Calculated properties

## Mo3V2W2 [C2/m]
DFT-r2SCAN results
volume: 15.0 Å3/atom

## Ag2BiCl6 [P42/mnm]
r2SCAN+rVV10 results
volume: 25.9 Å3/atom

## AlIrZr2 [P21/m]
DFT-r2SCAN results
volume: 19.1 Å3/atom

## AlHf4Zn [C2/m]
DFT-r2SCAN results
volume: 19.9 Å3/atom

## AsNRuTh [P4/nmm]
DFT-r2SCAN results
volume: 18.0 Å3/atom

## Na2Sc2NpS6 [C2/m]
DFT-r2SCAN results
volume: 23.0 Å3/atom

## N2Nd4Te3 [Pnma]
r2SCAN+rVV10 results
volume: 27.2 Å3/atom

## CuRu2Y3 [P4/mmm]
DFT-r2SCAN results
volume: 20.0 Å3/atom

## BiMnO6Pa [P312]
r2SCAN+U results
volume: 13.3 Å3/atom

## Mn7Ti5 [P-3m1]
DFT-r2SCAN results
volume: 14.3 Å3/atom

## Y5Ge2O12 [C2/m]
DFT-r2SCAN results
volume: 12.7 Å3/atom

## Ca3FeO12ScSi3 [Ia-3]
r2SCAN+U results
volume: 11.2 Å3/atom

## KCmSiS4 [P21]
r2SCAN+rVV10 results
volume: 24.6 Å3/atom

## N6Ti5Zr [C2/m]
DFT-r2SCAN results
volume: 9.9 Å3/atom

## AlBi3Hf2 [P-4m2]
DFT-r2SCAN results
volume: 24.1 Å3/atom

## Fe5MnTa6 [Immm]
DFT-r2SCAN results
volume: 14.3 Å3/atom

## Ag6La2Zn3 [P-62m]
DFT-r2SCAN results
volume: 21.2 Å3/atom

## Fe2IrNi [I4/mmm]
DFT-r2SCAN results
volume: 12.3 Å3/atom

## In3Rh5 [Cmmm]
DFT-r2SCAN results
volume: 15.8 Å3/atom

## Br4InYb [P2/m]
r2SCAN+rVV10 results
volume: 32.8 Å3/atom

## Co6Ni8Pt [R-3]
DFT-r2SCAN results
volume: 11.0 Å3/atom

## FeZn [Pmma]
DFT-r2SCAN results
volume: 12.6 Å3/atom

## As2Cd2Eu [P-3m1]
r2SCAN+rVV10 results
volume: 24.6 Å3/atom

## VP2O7 [P-1]
r2SCAN+U results
volume: 12.6 Å3/atom
observed: volume 13.61 Å³/atom (293 K, diffraction)